DFT results

DFT-LDA gives NiCoGeSi (Pmm2) (remark: doubtful: it includes the strain energy of another functional's geometry) a formation energy from the elements of -0.29 eV per atom.

PET-MAD-S 1.6 (machine-learned potential) gives alpha-molybdenum monoboride a formation energy from the elements of -0.53 eV per atom. In experiments on MoB (I41/amd), the formation enthalpy is -104 kJ/mol (at 298 K).

PET-MAD-S 1.6 (machine-learned potential) gives Al2Ga2SbAs3 (R3m) a formation energy from the elements of -0.45 eV per atom.

r2SCAN meta-GGA predicts that MgBe2Pb2S5 (C2/m) (remark: doubtful: it includes the strain energy of another functional's geometry) has a formation energy from the elements of -0.83 eV per atom.

PW91 gives Rb4B4Se9S3 (P1) (remark: doubtful: it includes the strain energy of another functional's geometry) a formation energy from the elements of -0.61 eV per atom.

DFT (PBEsol) gives tantalum(V) oxide (Cmmm) a formation energy from the elements of -2.84 eV per atom. As measured, Ta2O5 (phase not stated) has a formation enthalpy of -2031.8 kJ/mol.

PET-OMAD-S (machine-learned potential) gives Pb7MgS8 (P2/m) a formation energy from the elements of -0.64 eV per atom.

r2SCAN meta-GGA gives rock-salt titanium mononitride (Fm-3m) (remark: doubtful: it includes the strain energy of another functional's geometry) a formation energy from the elements of -1.92 eV per atom. When it is measured, the formation enthalpy is -338.1 kJ/mol (cubic, 298 K).